optB88-vdW gives GeSi₃C₃Sn (R3m, no. 160) (under uniaxial strain of +1% in the [1-100] direction) a calculated band gap of 0.00 eV.
PBE0@PBE predicts that Mg3Zn5O8 (Pm) (+1.5% shear strain between [001] and [010]) has a calculated smallest direct gap of 4.009 eV.
PBE+D3 predicts that BiCs₂SbO₄ (C2, no. 5) (C2 ordered phase, 33% dissimilar pairs) has an energy relative to the C2 order with 100% unlike pairs of 0.524 meV/atom.
GGA-PBEsol gives NiPdCoFe (Pmmm, no. 47) (uniaxial strain ∥ [010]: +3%, transverse dimensions constant) a mean distance to the nearest neighbour of 2.566 Å, a shortest distance from Pd to its first shell of neighbours of 2.566 Å and a longest distance from Pd to its first shell of neighbours of 2.611 Å.
r²SCAN predicts that ZnCu₂Ni (P4/mmm, no. 123) (under uniaxial strain of +1.5% in the [001] direction) has a volume of 11.6 Å³ per atom. In the lab, unstrained ZnCu2Ni (P4/mmm) shows a volume of 12.01 Å³/atom (diffraction).
MACE-MPA-0 (machine-learned potential) predicts that InGa3O6 (R32) has a formation energy of -1.90 eV per atom.
LDA predicts that NbTaN₂ (Imm2, no. 44) (+1.5% (001) biaxial strain) has an energy relative to the unstrained cell of 12.68 meV/atom and a mean in-plane stress, positive in tension of 12.55 GPa.
r²SCAN predicts that SiPd (I-4m2, no. 119) has a density of states within about 0.2 eV of the Fermi level of 0.505 states/eV per atom and a mean Fermi velocity of 7.181 10⁵ m/s.
GGA-PBEsol gives CoFe₂Ru (P4/mmm, no. 123) a volume of 11.7 Å³ per atom.
r²SCAN gives Ni₂PrSb₂ (I4/mmm, no. 139) (P = 1.5 GPa) (remark: not the ground state) a spin polarisation near the Fermi level of 67.31 % and a largest spin moment on one atom of 2.367 μB.
GGA-PBE gives AlAgCs₂F₆ (Fm-3m, no. 225) a shear modulus (Hill average) of 9.52 GPa, a Young's modulus (Hill average) of 26.49 GPa, an elastic constant C11 of 47.45 GPa, an elastic constant C12 of 36.90 GPa and an elastic constant C44 of 14.13 GPa.
vdW-DF-C09 gives Zr3Si3N8 (R3) a calculated smallest direct gap of 2.397 eV.
GW (G₀W₀@PBE) gives strontium acetylide-I (under uniaxial strain of +3% in the [110] direction) a calculated smallest direct gap of 4.382 eV.
HSE predicts that SnSiO₄ (F-43m, no. 216) has a calculated smallest direct gap of 4.854 eV.
GGA-PBEsol predicts that a sheet of Mo2S3Se (remark: doubtful: the gap is so narrow that the bands may be crossed or inverted) has a calculated band gap of 0.04 eV.
MACE-MPA-0 (machine-learned potential) predicts that CoCu (R-3m) (+1.5% uniaxial strain along [11-20]) has an energy relative to the unstrained cell of 1.690 meV/atom and a uniaxial stress, positive in tension of 3.058 GPa.